First-principles data

Formula, Space group, System, Theory, Remark, Result, experiment
Fr2PdBr6, Fm-3m, -, BEEF-vdW, doubtful, hole conductivity effective mass (directional harmonic mean) 1.961 m0, -
CoAl2S4, I41/amd, -, r²SCAN+rVV10, not the ground state, maximum spin magnetic moment on a single atom 2.419 Bohr magnetons, -
francium astatide, Pm-3m, "Fr_i⁰, supercell size: 32 atoms", RS-DDH, "doubtful: the k-mesh, or the interpolation on it, may be too coarse", calculated widest band gap in the vicinity of the Fermi level 3.176 eV, -
RuPtP(110) slab, F-43m, film thickness 11.8 Å, GGA-PBEsol, -, workfunction 4.95 eV, -
Ba2AgCu, R3m, -, PET-OMat-S (machine-learned potential), -, bulk modulus K 10 GPa, -
MgLa3Al2, P-3m1, "Va_La⁰ (next to 4 Al and 4 Mg), supercell size: 48 atoms", HISS, -, N(E) within ~0.4 eV of EF 0.552 states/eV per atom, -
NbPd3Zn2(110) slab, P4/mmm, film thickness 6.0 Å, HSEsol, -, workfunction 4.45 eV, -
beta′-Mg9Si5, -, "Ru_Si (site 1 of 3), substituted fraction x = 1/10", PBEsol+SOC, -, N(E) within ~0.4 eV of EF 0.333 states/eV per atom, -
BaCaTe4, P4/nbm, -, r²SCAN+rVV10, -, calculated widest band gap in the vicinity of the Fermi level 0.508 eV; calculated electronic gap between occupied and empty levels 0.508 eV, -
ZrTi2WC4, C2/m, -, LDA, -, N(E) within ~0.4 eV of EF 0.321 states/eV per atom, -
SnBiSe, P3m1, "2D sheet, 1 ML", r²SCAN+rVV10, -, formation enthalpy -0.14 eV/atom, -
LaNiBi, F-43m, "Va_Bi⁰, supercell size: 24 atoms", r²SCAN, -, average nearest-neighbor outward relaxation at the defect site 0.228 Å; maximum displacement of a host atom from its unrelaxed position 0.228 Å, -
InAlPSb, R3m, "Ge_In (next to 4 Sb), substituted fraction x = 1/8", HSE06, -, calculated electronic gap between occupied and empty levels 0.000 eV, -
Mg2ZnO3, Ama2, "(010) surface, 7.9 Å film", MS1, -, ionization potential 5.77 eV, -
BaTiAsPO8, P3, -, r²SCAN, -, formation enthalpy -2.66 eV/atom, -
ZnPS3, R-3, "O_S, substituted fraction x = 1/24", HSE06+D3(BJ), -, calculated widest band gap in the vicinity of the Fermi level 3.274 eV; calculated electronic gap between occupied and empty levels 3.274 eV, undoped ZnPS3 (C2/m): band gap = 3.3 eV (optical absorption)
Ba3Ca4, I4/mmm, -, r²SCAN, -, formation enthalpy 0.03 eV/atom, -
Mg2CdSe3, Cc, -, TPSSh, -, calculated widest band gap in the vicinity of the Fermi level 2.776 eV; calculated electronic gap between occupied and empty levels 2.776 eV, -
alpha-Ta2C, P-3m1, "In substituting for Ta, 1 in 18", BEEF-vdW, -, energy of substitution 3.53 eV, -
SrCdSbBr, R-3m, "neutral Cd interstitial, 32-atom cell", r²SCAN+D3(BJ), -, calculated electronic gap between occupied and empty levels 0.000 eV, -
NdRh2P2(100) slab, P4/nmm, film thickness 4.1 Å, PBEsol+SOC, -, E_surf 1.41 J/m², -
Ca3Mg2Ag, P4/mmm, -, r²SCAN, -, a-axis length 3.824 Å; unit cell dimension c 11.92 Å; theoretical density 2.637 g/cm^3; mean distance to the closest neighbouring atom 3.316 Å; shortest nearest-neighbor distance 3.234 Å, -
Ti2Mo2CN3, P3m1, "Sn_Ti (next to 3 C and 3 N), substituted fraction x = 1/8", r²SCAN, -, maximum spin magnetic moment on a single atom 0.290 Bohr magnetons, -
Pd3Se2, R32, "Pd_Se⁰, Pd-rich limit, 45-atom supercell", r²SCAN+SOC, doubtful: it includes the strain energy of another functional's geometry, formation energy E_f 1.89 eV, -